Calculated properties

Task: estimate the DFT-r2SCAN result for Be₃Ni₄Li (Im3̄m).
Answer: magnetic moment 0.00 μB per atom

Q: What does r2SCAN+rVV10 give for In₃Te₄ (R3̄m)?
A: The magnetic moment is 0.00 μB per atom.

Q: What does r2SCAN+U give for RhFeCu₂O₄ (P2/m)?
A: The magnetic moment is 0.00 μB per atom.

Task: estimate the DFT-r2SCAN result for Ru₂Ba₃LiO₉ (Cmcm) (remark: the magnetic order is undecided).
Answer: magnetic moment 0.00 μB per atom

Task: estimate the DFT-r2SCAN result for Cu₄TlTeSe₂ (P4/mmm).
Answer: magnetic moment 0.00 μB per atom

Task: estimate the DFT-r2SCAN result for silver (C2/m).
Answer: magnetic moment 0.00 μB per atom

Task: estimate the DFT-r2SCAN result for L12 CoNi3 (Pm-3m).
Answer: magnetic moment 1.05 μB per atom
In experiments on CoNi3 (alloy, Fm-3m), the saturation moment per atom is 0.9625 μB (magnetic induction).

Q: What does DFT-r2SCAN give for MoV (Fd3̄m)?
A: The magnetic moment is 0.00 μB per atom.

Task: estimate the DFT-r2SCAN result for AuRb₂PO₄ (Cc).
Answer: magnetic moment 0.00 μB per atom

Q: What does r2SCAN+rVV10 give for Sn₄IrLi (I4/mcm)?
A: The magnetic moment is 0.00 μB per atom.

Task: estimate the DFT-r2SCAN result for Sc2GeSiO2 (P-4m2).
Answer: magnetic moment 0.00 μB per atom

Task: estimate the r2SCAN+rVV10 result for GaInSe₃ (R3m).
Answer: magnetic moment 0.00 μB per atom

Task: estimate the B3LYP result for ordered Ga₀.₅Al₀.₅N (P3m1).
Answer: magnetic moment 0.00 μB per atom

Q: What does DFT-r2SCAN give for TiZrLa₂O₄N₂ (P2₁)?
A: The magnetic moment is 0.00 μB per atom.

Task: estimate the optB86b-vdW result for Ga₄Zn₃CuBa₁₆N₁₆ (P1̄).
Answer: magnetic moment 0.00 μB per atom

Task: estimate the DFT-r2SCAN result for Au₆PdBa₁₂ (R3̄).
Answer: magnetic moment 0.00 μB per atom

Q: What does r2SCAN+rVV10 give for TaTiN₂ (P6₃/mmc) (remark: the magnetic order is undecided)?
A: The magnetic moment is 0.10 μB per atom.

Q: What does DFT-r2SCAN give for BeB₂O₄ (P2₁/c)?
A: The magnetic moment is 0.00 μB per atom.

Q: What does DFT-PBEsol give for MgZr2H6 (R-3m)?
A: The magnetic moment is 0.00 μB per atom.

Q: What does r2SCAN+U give for VTiMgO₄ (P4₁22)?
A: The magnetic moment is 0.00 μB per atom.

Q: What does DFT-r2SCAN give for InCdHgCuTe₄ (I4̄)?
A: The magnetic moment is 0.00 μB per atom.

Task: estimate the DFT-r2SCAN result for KTa(BO3)2 (R-3).
Answer: magnetic moment 0.00 μB per atom

Task: estimate the DFT-r2SCAN result for Al₃₃Ga₂Au₅Ag₅N₃₅ (P3m1).
Answer: magnetic moment 0.00 μB per atom

Q: What does DFT-r2SCAN give for Al₃Re₂W₂ (I4/mmm)?
A: The magnetic moment is 0.00 μB per atom.